Cu2SiO3 (space group Cmc21, no. 36), -0.8% biaxial strain parallel to (100) / CAM-B3LYP / calculated minimum direct band gap: 6.087 eV
W5Ti3 intermetallic (space group P-4m2, no. 115) / EAM (force field) / stiffness matrix element C44: 84.91 GPa / Poisson's ratio (Voigt–Reuss–Hill average): 0.296 / longitudinal acoustic velocity (polycrystalline average): 5.378 km/s / isotropic aggregate VS: 2.893 km/s / Debye temperature from elastic constants: 375.1 K
Zr3AgAl3Si2 (zirconium silver aluminum silicide) (space group P-62m, no. 189) / vdW-DF3-opt1 / E_f: -0.54 eV per atom
Pt4Pd6LiAu intermetallic (space group I4/mmm, no. 139) / BEEF-vdW / density of states within about 0.4 eV of the Fermi energy: 1.400 states/eV per atom
La5Ag intermetallic (space group P4/mmm, no. 123), +2% biaxial strain parallel to (110) / DFT-PBEsol / density of states within about 0.2 eV of the Fermi energy: 1.437 states/eV per atom / ΔE vs. the undeformed cell: 3.971 meV/atom / average in-plane stress (σxx + σyy)/2 (tensile > 0): 0.914 GPa
Ta5NbC4 (tantalum niobium carbide) (space group P4/m, no. 83), at a pressure of 1.5 GPa / BEEF-vdW / density of states within about 0.2 eV of the Fermi energy: 0.429 states/eV per atom
BeAl2Te3Se (space group P1, no. 1), [100] axis strained by +3%, remaining dimensions unchanged / DFT-PBEsol / ΔE vs. the undeformed cell: 4.507 meV/atom / uniaxial stress σ (positive in tension): 1.778 GPa
Cu2CdSiSSe3 (space group Cm) / DFT-HSE06 / mean nearest-neighbour (NN) distance of selenium for a coordination number of 4: 2.463 Å
V3W5 (space group Im-3m) / PET-OMAD-S (machine-learned potential) / Voigt–Reuss–Hill shear modulus: 86.05 GPa / VRH-averaged elastic modulus E: 231.7 GPa / stiffness matrix element C11: 376.6 GPa / stiffness matrix element C12: 189.0 GPa / stiffness matrix element C44: 81.25 GPa / Poisson's ratio (Voigt–Reuss–Hill average): 0.346
ScZrNi2 intermetallic (space group Fm-3m, no. 225) / DFT-r2SCAN / stiffness matrix element C44: 45.26 GPa / Poisson's ratio (Voigt–Reuss–Hill average): 0.344 / longitudinal acoustic velocity (polycrystalline average): 5.425 km/s / isotropic aggregate VS: 2.643 km/s / Debye temperature from elastic constants: 350.9 K
SnGe3Te4 (space group P3m1) / rVV10 / compression modulus: 21 GPa; vs experiment: SnGe3Te4 (alloy, R3m): bulk modulus = 34 GPa (resonant ultrasound spectroscopy at room temperature)
Nb5Ge (niobium germanide) (space group Cmmm, no. 65) / DFT-r2SCAN / density of states within about 0.2 eV of the Fermi energy: 0.757 states/eV per atom / Drude plasma energy ħω_p averaged over directions: 3.706 eV / ⟨ρλ⟩ (orientational average): 14.38 10⁻¹⁶ Ω m²